DFT results

At the DFT-PBEsol level, BaO6BrCl [Cc] (+2.4% biaxial strain in the (010) plane) shows a lattice constant a of 12.39 Å, a lattice constant b of 7.802 Å, a lattice constant c of 8.609 Å, a density of 3.595 g/cm³, a mean distance to the nearest neighbour of 1.719 Å and a shortest distance from Ba to its first shell of neighbours of 2.755 Å.
According to PBE0@PBE, a sheet of Sb2Ge3O9 has an ionization potential of 7.74 eV.
According to optB86b-vdW, HfNiSi [F-43m, #216] has a calculated smallest direct gap of 1.105 eV.
At the rev-vdW-DF2 level, hexagonal boron nitride (-2.4% axial strain along [11-20] at fixed cross-section) shows a mean distance to the nearest neighbour of 1.427 Å, a shortest distance from B to its first shell of neighbours of 1.427 Å and a longest distance from B to its first shell of neighbours of 1.441 Å.
At the PBE+SOC level, TaSiC2 [P3m1, #156] (remark: doubtful: it includes the strain energy of another functional's geometry) shows an energy of formation of 0.02 eV per atom.
According to hybrid DFT (HSE06), Li2RhInO4 [P-3m1] has a calculated smallest direct gap of 2.071 eV.
According to rVV10, 2H-tungsten disulfide [P63/mmc, #194] has a density of 7.367 g/cm³, a mean distance to the nearest neighbour of 2.443 Å, a lattice constant a of 3.217 Å, a lattice constant c of 12.47 Å and a mean distance from the S site to its 3 nearest neighbours of 2.443 Å. Measurements on WS2 (P63/mmc) find a density of 7.6 g/cm³ and a = 3.153, c = 12.323 Å (2H).
According to MACE-MPA-0 (machine-learned potential), VNbC2 [P-6m2] (remark: doubtful: it relaxed to a cell whose proportions differ from the given one's by over 8%) has an energy of formation of -0.42 eV per atom.
According to DFT-PBE, Pd2Ni2GeSi3 [Pm, #6] (-0.5% (001) biaxial strain) has a longest distance from Ge to its first shell of neighbours of 2.686 Å and a strain normal to the (001) plane of 0.541 %.
At the HSE06@PBE level, La2NBr3 [Ibam, #72] (pressure: 3 GPa) shows a calculated band gap of 4.19 eV.
According to CHGNet 0.3.0 (machine-learned potential), monoclinic aluminum niobate (+1% axial strain along [001] at fixed cross-section) has an energy relative to the unstrained cell of 1.041 meV/atom and a uniaxial stress, positive in tension of 2.655 GPa.
At the PET-OMat-S (machine-learned potential) level, La2NiSi3 [P-6m2, #187] shows an energy of formation of -0.71 eV per atom.
At the DFT-PBE level, PtCoGe2 [Pmc21, #26] shows an energy of formation of -0.37 eV per atom.
At the PET-OMat-S+D3(BJ) (machine-learned potential) level, Cs2HfCl6 [Fm-3m] shows a shear modulus (Hill average) of 5.29 GPa, a Young's modulus (Hill average) of 14.26 GPa, an elastic constant C11 of 20.46 GPa, an elastic constant C12 of 13.05 GPa, an elastic constant C44 of 6.72 GPa and a Poisson's ratio (Hill average) of 0.347.
At the revTPSS level, SiGe5 [I-4m2, #119] shows an energy of formation of 0.01 eV per atom.
At the PET-OMat-S (machine-learned potential) level, Li2SnN2 [P-3m1] (+1.5% uniaxial strain along [0001]) shows an energy relative to the unstrained cell of 1.056 meV/atom and a uniaxial stress, positive in tension of 2.116 GPa.
According to revPBE, FeNiO2 [P3m1, #156] (-3.6% (0001) biaxial strain) (remark: doubtful) has a density of states within about 0.4 eV of the Fermi level of 0.699 states/eV per atom, a spin polarisation near the Fermi level of -67.68 % and a largest spin moment on one atom of 3.626 μB.
According to DFT-PBEsol, GeO2 [C2/c] (+0.5% biaxial strain in the (001) plane) has a volume of 15.8 Å³ per atom. Measurements on unstrained GeO2 (P42/mnm) find a volume of 9.22 Å³/atom (diffraction).
At the PBE+D3(BJ) level, TaW2MoSe8 [Pmm2, #25] (-1% (010) biaxial strain) shows an energy relative to the unstrained cell of 2.945 meV/atom and a mean in-plane stress, positive in tension of -2.295 GPa.
At the GW (G0W0@PBE) level, Sc2InN3 [P-3m1, #164] shows a calculated smallest direct gap of 3.092 eV.
According to MS2, Ba3Ti2SnO9 [Cmmm, #65] (pressure: 10 GPa) (remark: doubtful) has a hole mass (harmonic mean over directions) of 1.166 m_e.
At the DFT (LDA) level, hexagonal PrH3O3 shows a net moment of 0.29 μB per atom.
At the DFT (r2SCAN) level, PtNiSi2 [Pmc21, #26] (+3.6% axial strain along [010] at fixed cross-section) shows a mean distance to the nearest neighbour of 2.343 Å, a shortest distance from Si to its first shell of neighbours of 2.321 Å and a longest distance from Si to its first shell of neighbours of 2.772 Å.
According to DFT-PBE, L10-ordered IrMn (-1.2% (110) biaxial strain) has a strain normal to the (110) plane of 0.880 %.